DFT results

With DFT-PBEsol, we obtain for Co$_3$Pt$_2$Ga$_8$ (No. 65) a formation energy of -0.41 eV/atom.
With DFT-r2SCAN, we obtain for the (213) surface of Nb5Si3 (I4/mcm) a work function of 4.13 eV.
Calculations on TlO(CH$_4$N$_2$)(CH$_4$PO$_3$N$_2$)(CH$_5$PO$_3$N$_2$)$_2$(OH)$_2$ (No. 1) with r2SCAN+rVV10 (remark: the magnetic order is undecided) yield a magnetic moment of 0.04 μB/atom.
With DFT-r2SCAN, we obtain for the (230) surface of MgAl$_2$GeN$_4$ (No. 31) a surface energy of 2.14 J/m2.
Calculations on Co$_{21}$Al$_2$B$_6$ (No. 225) with DFT-r2SCAN yield a formation energy of -0.16 eV/atom.
With DFT-r2SCAN, we obtain for Li2CuAs (P63/mmc) a volume of 14.8 Å³/atom.
Calculations on CrTi$_2$O$_5$ (No. 63) with r2SCAN+U yield a calculated least direct gap of 0.53 eV.
With r2SCAN+U, we obtain for spinel cobalt rhodium oxide a volume of 11.1 Å³/atom.
Calculations on ZrPd$_2$Si$_2$ (No. 139) with DFT-r2SCAN yield a shear modulus of 63 GPa and a Young's modulus of 168 GPa.
With a search for hops corrected in HSE06 (with a learned potential, which alone relaxed some or all structures), we obtain for NaCaMgFeSi$_4$O$_{12}$ (No. 5) a migration barrier for interstitial Cu along the easiest path, by HSE06 of 1.14 eV.
Calculations on the (311) surface of Ba$_3$Zn$_2$P$_4$ (No. 12) with DFT-r2SCAN yield a surface energy of 0.58 J/m2.
Calculations on CsTaN2 (I-42d) with r2SCAN+rVV10 yield a formation energy of -1.17 eV/atom.
With r2SCAN+rVV10, we obtain for NaCl-type indium(III) arsenide a shear modulus of 34 GPa and a Young's modulus of 89 GPa. As measured, InAs (F-43m) has a shear modulus of 29.5 GPa (isotropic average of measured elastic constants) and a Young's modulus of 76 GPa (polycrystal).
Calculations on α-Ga$_4$GeO$_8$ with the study of doping limits (r2SCAN, against HSE06's band edges) yield a p-type doping limit above the valence-band top of 2.16 eV and a n-type doping limit below the conduction-band bottom of 0.38 eV.
With r2SCANh, we obtain for Pb$_{16}$Ti$_{15}$GeO$_{48}$ (No. 139) a magnetic moment of 0.00 μB/atom.
Calculations on BiIn$_{11}$W$_{12}$O$_{48}$ (No. 65) with r2SCAN+U yield a shear modulus of 89 GPa and a Young's modulus of 233 GPa.
Calculations on the (100) surface of RuVTe$_3$ (No. 11) with r2SCAN+rVV10 yield a work function of 4.63 eV.
Calculations on the (100) surface of Pt$_2$Ge$_5$ (No. 15) with DFT (LDA) yield a work function of 4.72 eV.
With r2SCAN, against HSE06's band edges, we obtain for the Ag interstitial in La$_6$WO$_{12}$ (No. 148) a defect's donor level, below the conduction-band bottom of 0.97 eV and a defect's deepest level, from the nearer band edge of 1.50 eV.
With DFT-r2SCAN, we obtain for Ni$_5$Si$_3$ (No. 193) a calculated band gap of 0.00 eV.
Calculations on CuRu$_2$O$_6$ (No. 150) with DFT-r2SCAN (remark: the magnetic order is undecided) yield a largest atomic moment of 0.98 μB, a magnetisation of 0.14 T and a size of the spin polarisation at Fermi level of 48 %.
With DFT-r2SCAN, we obtain for Ga$_2$GeO$_5$ (No. 62) a volume of 11.9 Å³/atom.
With r2SCAN+rVV10, we obtain for Bi$_8$Ge$_7$MoTe$_{20}$ (No. 8) a formation energy of -0.12 eV/atom.
With DFT-r2SCAN, we obtain for La$_7$InNb$_{24}$O$_{72}$ (No. 1) a density of 5.12 g/cm³, an energy above competing phases of 36 meV/atom and a cohesive energy of 6.79 eV/atom.